Calculated properties

formula  symmetry  system  experimental value  functional  remark  result
YZnGaO₄  R3m  -  -  SevenNet-0 (machine-learned potential)  -  bulk modulus 148 GPa
BaFCl  P4/nmm  on the lattice of PbFCl  -  HSE06@PBE  -  calculated band gap 6.52 eV
Ga₃AlAs₄  P3m1  uniaxially strained by -0.75% along [0001]  Ga0.75Al0.25As (alloy, F-43m): band gap = 1.81 eV (film, 300 K, direct, reflectivity)  HSEsol  -  calculated band gap 1.37 eV
LuB₆  Pm-3m  -  -  DFT (PBE)  -  energy of formation -0.29 eV/atom
SnSiC₂  P3m1  (0001)-plane biaxial strain: +1.2%  -  DFT (PBE)  -  volume 13.7 Å³/atom
TiSnS₄  P-3m1  at the lattice parameters of HfSnS₄  -  DFT (LDA)  -  calculated smallest direct gap 0.413 eV
Y₄As₂Se₃  P-6m2  -  -  MACE-MPA-0+D3(BJ) (machine-learned potential)  -  volume 27.0 Å³/atom
WTi₂ReS₈  P-6m2  -  -  DFT (PBE)  -  net moment 0.03 μB/atom
In2Ga2Se3Te  Fmm2  -  -  vdW-DF-C09  -  energy of formation -0.47 eV/atom
Zn₇Se₂Te₅  R3m  -  -  DFT (PBE)  -  hole mass (harmonic mean over directions) 0.205 m_e
Hf₄ZrSe₉Te  P3m1  -  -  PBE+D3(BJ)  -  lattice constant a 3.732 Å; lattice constant c 30.66 Å; density 7.382 g/cm³; mean distance to the nearest neighbour 2.685 Å
HfZr₂NbO₈  I-4  -  -  DFT (PBE)  doubtful  density of states within about 0.4 eV of the Fermi level 0.328 states/eV per atom
HfZrW2Mo2  Imm2  -  -  DFT (PBE)  -  density of states within about 0.2 eV of the Fermi level 0.486 states/eV per atom
rutile GeO₂  P4₂/mnm  (100)-plane biaxial strain: +1%  unstrained GeO2 (rutile, P42/mnm): band gap = 4.6 eV (single crystal, spectroscopic ellipsometry)  hybrid DFT (HSE06)  -  calculated band gap 3.47 eV
C  -  nanosheet, uniaxially strained in-plane by +2%, normal to a shortest lattice vector, remaining dimensions unchanged  -  AIREBO (force field)  -  lowest optical phonon at the zone centre (negative if imaginary) 519.0 cm⁻¹
EuFe₂PAs  I4mm  uniaxially strained by -1.6% along [100]  -  r²SCAN+rVV10  doubtful  density of states within about 0.2 eV of the Fermi level 0.838 states/eV per atom; spin polarisation near the Fermi level 24.72 %
KFeSe₂  C2/c  -  -  r²SCAN+rVV10  -  net moment 0.00 μB/atom
ScAlGa2N4  R3m  +1.6% biaxial strain in the (0001) plane  -  mBJ  -  calculated smallest direct gap 3.068 eV
Ge2SiN4  P21/m  -2% uniaxial strain along [100]  -  SevenNet-l3i5 (machine-learned potential)  -  energy relative to the unstrained cell 2.977 meV/atom; uniaxial stress, positive in tension -3.887 GPa
wurtzite GaN  -  (0001)-plane biaxial strain: +0.5%  -  PET-MAD-S 1.6+D3(BJ) (machine-learned potential)  -  energy relative to the unstrained cell 0.748 meV/atom; mean in-plane stress, positive in tension 2.131 GPa
Sc₂Cd₃SnO₈  Cm  -  -  DFT (r2SCAN)  -  calculated band gap 1.49 eV
PtSi  Pnma  at 12 gigapascals  PtSi (Pnma) at ambient pressure: volume = 14.95 Å³/atom (diffraction)  DFT (PBE)  -  volume 14.5 Å³/atom
Sb₂Te₃  -  nanosheet, in-plane εxx = εyy = -3%  -  PBE+D3(BJ)  -  electron affinity 3.65 eV
GaAlPSb  Pmm2  (010)-plane biaxial strain: -2%  -  DFT (PBEsol)  -  longest distance from Sb to its first shell of neighbours 2.581 Å; strain normal to the (010) plane 1.302 %